ωB97X predicts that tetragonal RbKAu₄P₂ in I4̄ has a calculated band gap of 4.83 eV. evGW@r2SCAN predicts that rhombohedral magnesium cyanamide (MgCN₂) in R3̄m ((0001)-plane biaxial strain: +2%, cell clamped out of plane) has a calculated band gap of 6.96 eV. CAM-B3LYP gives tetragonal AgIn₂PSe₂ in I4̄m2 (biaxial ε_∥ = -1%, (001) plane) a calculated band gap of 3.56 eV. hybrid DFT (HSE06) gives cubic NaMoTl₂F₆ in Fm3̄m (biaxial ε_∥ = -1%, (111) plane) a calculated band gap of 2.75 eV. Measurements on ZnO (phase not stated) find a band gap of 3.35 eV (bulk, listed as optical band gap). B3LYP gives tetragonal zinc(II) oxide (ZnO) in I4/m a calculated band gap of 3.02 eV. hybrid DFT (HSE06) predicts that BaSrPt2Ni2 in Imm2 has a calculated band gap of 0.00 eV. PBEsol+SOC predicts that tetragonal Fe₂Ni₃Pt in P4/mmm has a calculated band gap of 0.00 eV. DFT (r2SCAN) predicts that rhombohedral YAl₃O₆ in R3 has a calculated band gap of 5.89 eV. PBE0 gives Cd3S2Se in R3m a calculated band gap of 2.40 eV. When unstrained BaO (rocksalt, Fm-3m) is measured, the band gap is 4.0 eV. optB88-vdW predicts that rock-salt barium monoxide in Fm3̄m (biaxial ε_∥ = +1.2%, (001) plane) has a calculated band gap of 2.05 eV. In experiments on In0.2Al0.8N (alloy, P63mc), the band gap is 4.44 eV (film, in the basal plane, 300 K, spectroscopic ellipsometry). DFT (LDA) predicts that rhombohedral ordered In₀.₂Al₀.₈N in R3m has a calculated band gap of 1.49 eV. HSEsol gives Sr2YS3 in P-3m1 (on the lattice of Ca2YS3) a calculated band gap of 0.00 eV. r2SCAN+D3(BJ)-ATM gives trigonal Ga₃AlP₂As₂ in P3m1 (+0.8% strain applied along the [11̄00] axis) a calculated band gap of 1.37 eV. HSE12+SOC predicts that hexagonal NbSi₂C₃ in P6₃mc has a calculated band gap of 0.00 eV. hybrid DFT (HSE06) predicts that tetragonal Mg₂CuGaSe₄ in I4̄2m has a calculated band gap of 2.23 eV. r2SCAN-L predicts that trigonal Zr₅VC₆ in P3̄m1 (with the lattice vectors of Ta₅VC₆) has a calculated band gap of 0.00 eV.